Computed values

1. LaAu (Cmcm), Cu substituting for Au, under -0.5% of biaxial strain in the (001) plane, 1 in 12: DFT (PBEsol) lattice parameter a 3.912 Å, b 11.31 Å, cell length c 4.761 Å, average nearest-neighbor distance at the 9-coordinate dopant site 3.084 Å, relative change in volume per atom -0.549 %
2. zinc-blende gallium(III) phosphide (#216), neutral V_P defect, 32-atom supercell, P-rich conditions: DFT (PBEsol) E_f 3.58 eV
3. tetragonal Hf3C2N (#139), W_Hf defect (next to 2 C and 4 N), sublattice concentration 1/15: MACE-MPA-0 (machine-learned potential) ΔE_sub 3.36 eV
4. tetragonal diindium pentatelluride (#87): DFT (PBEsol) enthalpy of formation -0.20 eV/atom; vs expt.: In2Te5 (phase not stated): formation enthalpy -191.7 kJ/mol
5. monoclinic Na8TiSn3O12 (#5): DFT (PBEsol) maximum phonon frequency at Γ (simulation cell) 583.3 cm⁻¹, ΔH_mix relative to Na2TiO3 (C2/c) and Na2SnO3 (C2/c) 13.38 meV atom⁻¹
6. tetragonal KNa2AsO4 (#121), (1 0 0) facet, thickness t = 11.5 Å: r2SCAN meta-GGA electron affinity (EA) 2.61 eV
7. aluminum nitride, (10-10) film, thickness of about 8 Å, with substitution of the outermost Al by B: DFT (PBEsol) average nearest-neighbor distance 1.689 Å, thickness d from the bottommost to the topmost atom 5.626 Å, substituent–host nearest-neighbor distance in the film 1.388 Å
8. cubic ZrCo2 (#227), Mo_Co defect, 25% Mo-doped: r2SCAN meta-GGA DOS within ~0.4 eV of EF 0.975 states/eV per atom
9. zinc-blende aluminum arsenide (#216): PET-OMAD-S+D3(BJ) (machine-learned potential) V/N 22.2 Å^3/atom; vs expt.: volume 22.67 Å³/atom (diffraction)
10. RuB2 (Pmmn), (100) surface, 5.7 Å film: DFT-LDA (remark: doubtful: it includes the strain energy of another functional's geometry) E_surf 2.96 J m-2
11. trigonal Sn2GeSeTe2 (#156), (11-20) facet, thickness t = 6.5 Å: WC calculated Eg^dir 0.932 eV
12. full-Heusler Co2ZrGa, (1 1 0) facet, thickness t = 4.2 Å: r2SCAN meta-GGA net magnetization 0.19 μ_B/atom
13. W3Mo2Si10 (Fmmm), (001) surface, 11.3 Å film: DFT (PBEsol) WF 4.28 eV
14. TaNbO5 (Pm): DFT (PBE) lattice parameter a 3.867 Å, b 3.881 Å, cell length c 6.839 Å
15. Ga4PN3 (P-43m), Sb substituting for N, 1 in 12: DFT (PBEsol) (remark: doubtful: it includes the strain energy of another functional's geometry) ΔE_sub 2.08 eV
16. monoclinic YAl3N4 (#8), (0 1 0) facet, thickness t = 6.6 Å: PET-OMAD-S (machine-learned potential) E_surf 1.34 J m-2